Computed values

tetragonal ZrCd₂Tl [P4/mmm] by r2SCAN → ΔHf -0.15 eV per atom
rhombohedral Na₃LaBr₆ [R3] by r2SCAN+rVV10 → ΔHf -1.95 eV per atom
LuCo4B4 [P42212] by r2SCAN → ΔHf -0.43 eV per atom
CrB-type CaSi by r2SCAN → ΔHf -0.61 eV per atom; vs experiment: formation enthalpy = -99.2 kJ/mol (give or take 0.023, at 298 K, from vapour pressures by Knudsen effusion)
orthorhombic NaCdP [Pnma] by r2SCAN → ΔHf -0.46 eV per atom
tetragonal ThNi₄Be₅Si₄ [I4/mcm] by r2SCAN → ΔHf -0.51 eV per atom
orthorhombic NaBeWN₃ [Cmcm] by PBE → ΔHf -0.43 eV per atom
monoclinic Dy₃B₈S₁₁Cl₃ [P2₁/m] by r2SCAN+rVV10 → ΔHf -1.21 eV per atom